Crystal	Symmetry	System	Theory	Result	experiment
rock-salt scandium mononitride	Fm3̄m	+2.4% biaxial strain in the (001) plane	SCAN	atomic volume 11.8 Å³ per atom	unstrained ScN (Fm-3m): volume 11.39 Å³/atom (diffraction)
CaF2-type cobalt disilicide	-	at 10 GPa	PET-OMat-S (machine-learned potential)	lowest optical phonon frequency at Γ (imaginary shown as negative) 341.7 cm⁻¹	-
PtCoSi₄	R3̄m	-	MACE-MPA-0 (machine-learned potential)	lowest optical phonon frequency at Γ (imaginary shown as negative) 77.42 cm⁻¹	-
Ni₄CrGeO₈	F4̄3m	-	r²SCAN	net magnetization 0.43 μ_B/atom	-
ScCu₂InO₄	P3̄m1	-	GGA-PBE	unit cell dimension a 3.302 Å; c-axis length 11.59 Å; ρ 5.327 g/cm^3; mean nearest-neighbour (NN) spacing 1.927 Å; shortest bond length from Sc to its first coordination sphere 2.152 Å; longest center-to-vertex distance in the Sc coordination polyhedron 2.152 Å	-
ordered AlSe₀.₅S₀.₅	P3m1	+3% biaxial strain in the (0001) plane	PBE+D3(BJ)	atomic volume 23.9 Å³ per atom	-
titania	P3₂21	+0.75% biaxial strain in the (0001) plane	GFN1-xTB (tight binding)	atomic volume 17.1 Å³ per atom	unstrained TiO2 (P42/mnm): volume 10.38 Å³/atom (diffraction)
PdNiGe	Pmn2₁	-	GGA-PBEsol	DOS within ~0.4 eV of E_F 0.389 states/eV per atom	-
D019 Ti₃Ga	-	-	GGA-PBEsol	atomic volume 15.7 Å³ per atom	volume 16.54 Å³/atom (diffraction)
Cu2SnBi	P-6m2	-	revPBE	DOS within ~0.2 eV of E_F 0.394 states/eV per atom	-
α-V2O5	Pmmn	-	r2SCAN+D3(BJ)-ATM	incompressibility 76 GPa	bulk modulus 50 GPa
wurtzite GaAs	P63mc	-	LDA	v_L (polycrystal) 4.972 km/s; isotropic aggregate V_S 2.895 km/s; θ_D from the mean sound velocity 340.2 K	GaAs (F-43m): longitudinal speed of sound 5.24 km/s, transverse speed of sound 3.35 km/s (300 K); GaAs (cubic, F-43m): Debye temperature 344 K
zinc sulphide	F4̄3m	on the lattice of ZnSe	PET-MAD-S 1.6 (machine-learned potential)	incompressibility 39 GPa	unstrained ZnS (zincblende, F-43m): bulk modulus 77 GPa (low-temperature limit)
MoZrSe₄	-	two-dimensional structure, on the lattice of MoReSe4	GGA-PBE	WF 5.35 eV	-
Au3Cu5In8	P-3m1	-	GGA-PBEsol	atomic volume 19.6 Å³ per atom	-
Ta₃MoSe₈	-	two-dimensional structure	r²SCAN	WF 4.88 eV	-